Computed values

In the lab, ZrAl (Cmcm) shows a formation enthalpy of -85 kJ/mol. At the PET-OMat-S (machine-learned potential) level, CrB-type ZrAl (Cmcm, #63) shows a formation energy of -0.47 eV/atom.
According to PBE+D3(BJ), TiAsCl (P3m1, #156) (+3% biaxial strain in the (0001) plane, other dimensions held) has a calculated band gap of 0.82 eV.
At the r2SCAN level, YLuPBi (R3m, #160) shows a density of states within about 0.2 eV of the Fermi level of 0.208 states/eV per atom and a mean Fermi velocity of 6.184 10⁵ m/s.
At the PBEsol level, Cu$_{2}$GaAl$_{2}$ (P3m1, #156) (at 8 GPa) shows a lattice constant a of 4.012 Å, a lattice constant c of 4.866 Å, a density of 6.138 g/cm³, a mean distance to the nearest neighbour of 2.397 Å, a shortest distance from Al to its first shell of neighbours of 2.392 Å and a longest distance from Al to its first shell of neighbours of 2.890 Å.
At the SCAN level, Cs$_{2}$PbSnCl$_{6}$ (P4/mmm, #123) (remark: doubtful: it includes the strain energy of another functional's geometry) shows a formation energy of -1.68 eV/atom.
At the AM05 level, LiHg$_{6}$Cd (P4/mmm, #123) shows a formation energy of -0.20 eV/atom.
According to PBE, SbGaAs$_{2}$ (P$\bar{4}$m2, #115) has a lowest optical phonon at the zone centre (negative if imaginary) of 36.51 cm⁻¹.
According to LDA, Na$_{6}$SbBi (P$\bar{6}$m2, #187) has a calculated smallest direct gap of 0.149 eV.
As measured, unstrained Sb2S3 (Pnma) has a smallest direct gap of 1.72 eV (single crystal, direct, optical absorption). According to r2SCAN+D3(BJ), Sb2S3 (C2/m) (+3% biaxial strain in the (001) plane) has a calculated smallest direct gap of 1.129 eV.
Measurements on unstrained SrCu2B2O6 (tetragonal, I-42m) find a density of 4.1 g/cm³. Measurements on unstrained SrCu2B2O6 (I4/mcm) find a = 9.001, c = 6.655 Å (diffraction). According to PBE, SrCu$_{2}$B$_{2}$O$_{6}$ (I4/mcm, #140) (+3% biaxial strain in the (100) plane) (remark: not the ground state) has a lattice constant c of 7.084 Å, a density of 3.701 g/cm³, a mean distance to the nearest neighbour of 1.605 Å, a shortest distance from Cu to its first shell of neighbours of 1.931 Å and a longest distance from Cu to its first shell of neighbours of 2.008 Å.
According to PBE0@PBE, HgSiO$_{3}$ (C2/m, #12) (at 6 GPa) has a calculated band gap of 2.68 eV.
At the PBEsol level, Sr$_{2}$RuNbO$_{6}$ (P4/mmm, #123) shows a magnetic moment of 0.11 μB/atom.
Experimentally, InBr (Cmcm) has a density of 4.96 g/cm³ (orthorhombic, 298 K) and a = 4.46, b = 12.39, c = 4.73 Å (diffraction, on the paper's own axes). At the PBEsol level, indium(I) bromide (Cmcm, #63) shows a density of 5.342 g/cm³, a mean distance to the nearest neighbour of 2.985 Å, a lattice constant a of 4.473 Å, a lattice constant b of 12.03 Å, a lattice constant c of 4.498 Å and a mean distance from the Br site to its 5 nearest neighbours of 3.171 Å.
Measurements on SiO2 (P3221) find a volume of 12.58 Å³/atom (298 K, diffraction). At the PET-OMat-S+D3(BJ) (machine-learned potential) level, SiO2 (C2) shows a volume of 17.2 Å³/atom.
At the LDA level, Mg3Sb2As2P2 (Cmm2) shows a calculated band gap of 0.00 eV.
At the PBEsol level, Al$_{2}$PSb (R3m, #160) (at 4 GPa) (remark: without LO-TO splitting) shows a highest zone-center phonon of 442 cm-1.